With SevenNet-l3i5 (machine-learned potential), we obtain for rhombohedral NbAlCs4Br12 (R-3m) a softest optical mode frequency at q = 0 (negative if unstable) of 14.08 cm⁻¹.
With r²SCAN+D3(BJ), we obtain for trigonal Al3Ga2InN6 (P31m) an enthalpy of formation of -1.06 eV per atom.
Calculations on matlockite-type SrFCl (P4/nmm) (+3% uniaxial strain along [100]) with GW (G0W0 from LDA) yield a calculated minimum vertical band gap of 8.948 eV.
With GGA-PBEsol, we obtain for tetragonal Al8Mn4Sc (I4/mmm) (+1.5% uniaxial strain along [100], other dimensions held) a density of states within about 0.4 eV of the Fermi energy of 0.667 states/eV per atom, a strain energy per atom of 2.742 meV atom⁻¹ and an applied uniaxial stress (σ > 0 for tension) of 4.297 GPa.
Calculations on RbNaH2O2 (Pm) (-1% uniaxial strain along [001]) with GGA-PBE yield a calculated minimum vertical band gap of 2.514 eV.
With PET-MAD-S 1.6 (machine-learned potential), we obtain for rhombohedral Al2InBP4 (R3m) (remark: without LO-TO splitting) a highest optical phonon frequency at Γ of 713 cm⁻¹.
With GGA-PBE, we obtain for tetragonal NbTiO4 (I-4m2) (+2.4% biaxial strain in the (001) plane) a density of states within about 0.2 eV of the Fermi energy of 0.573 states/eV per atom, a spin polarisation near the Fermi level of 62.66 %, a maximum atom-resolved spin moment of 0.425 μB, a strain energy per atom of 11.96 meV atom⁻¹ and a direction-averaged in-plane stress σip (positive for tension) of 6.570 GPa.
Calculations on Sn3SSe2 (P-3m1) (at 4.5 GPa) with GGA-PBEsol yield a calculated energy gap of 0.00 eV.
Calculations on tetragonal Co3Fe (P4/mmm) with PW91 yield a density of states within about 0.2 eV of the Fermi energy of 1.069 states/eV per atom, a Fermi-surface average of vF of 3.095 10⁵ m/s, a spin polarisation near the Fermi level of -66.89 % and a maximum atom-resolved spin moment of 2.604 μB.
Calculations on rhombohedral AlBiO3 (R3m) (+3% biaxial strain in the (0001) plane) with r²SCAN yield a volume of 11.8 A^3/atom.
Calculations on potarite (HgPd) (P4/mmm) with GGA-PBE yield a volume of 18.1 A^3/atom. Measurements on HgPd (P4/mmm) find a volume of 16.95 Å³/atom (diffraction).
Calculations on tetragonal Al4CuRu (P4/mmm) with GGA-PBEsol yield a volume of 16.4 A^3/atom.
Calculations on CoAgSi2 (Pmn21) with GGA-PBE yield a density of states within about 0.2 eV of the Fermi energy of 0.432 states/eV per atom.
Calculations on 2H-WS2 (P63/mmc) with r²SCAN+rVV10 (remark: without LO-TO splitting) yield a highest optical phonon frequency at Γ of 441 cm⁻¹. In experiments on WS2 (P63/mmc), the highest zone-centre phonon is 438.3 cm⁻¹ (powder, 300 K, infrared reflectance).
Calculations on monoclinic CrP2O7 (P21) with PBE+U yield an enthalpy of formation of -2.46 eV per atom.
Calculations on monoclinic NbO2 (C2/m) (-1.5% uniaxial strain along [001]) with r²SCAN (remark: doubtful: the average over energy may be far from the value at the Fermi level itself, and can even change the other way) yield a density of states within about 0.4 eV of the Fermi energy of 0.289 states/eV per atom.
Calculations on spinel CdCr2Se4 (Fd-3m) (+2% uniaxial strain along [111]) with HSE06 yield a magnetic moment per atom of 0.86 μ_B/atom. Experiment gives unstrained CdCr2Se4 (spinel, Fd-3m) a saturation moment per atom of 0.854 μB.
Calculations on hexagonal HfSiC2 (P63mc) with PET-OMat-S (machine-learned potential) yield an enthalpy of formation of -0.03 eV per atom.
With GGA-PBEsol, we obtain for monoclinic Zn2SiGeN4 (Pc) (-2% biaxial strain in the (001) plane) a volume of 10.5 A^3/atom.
Calculations on hexagonal AlYSc2O6 (P-6m2) with r²SCAN yield a density ρ of 4.082 g/cm^3, a mean NN distance of 2.017 Å, a lattice parameter a of 3.467 Å, a c lattice constant of 11.79 Å and an average distance from the Y site to its 5 nearest neighbors of 2.113 Å.
With GGA-PBE, we obtain for trigonal ZnHgSe2 (P3m1) (-1.6% biaxial strain in the (10-10) plane) a strain energy per atom of 3.709 meV atom⁻¹ and a direction-averaged in-plane stress σip (positive for tension) of -1.262 GPa.
Calculations on trigonal GaIn5P6 (P31m) with r²SCAN yield an enthalpy of formation of -0.39 eV per atom.
Calculations on orthorhombic Sn3GeO8 (Pmmm) with PET-OMat-S (machine-learned potential) yield a volume of 11.9 A^3/atom.
Calculations on Sr2NbTiO6 (P4/mmm) (at 2 GPa) with GGA-PBEsol yield a volume of 12.3 A^3/atom.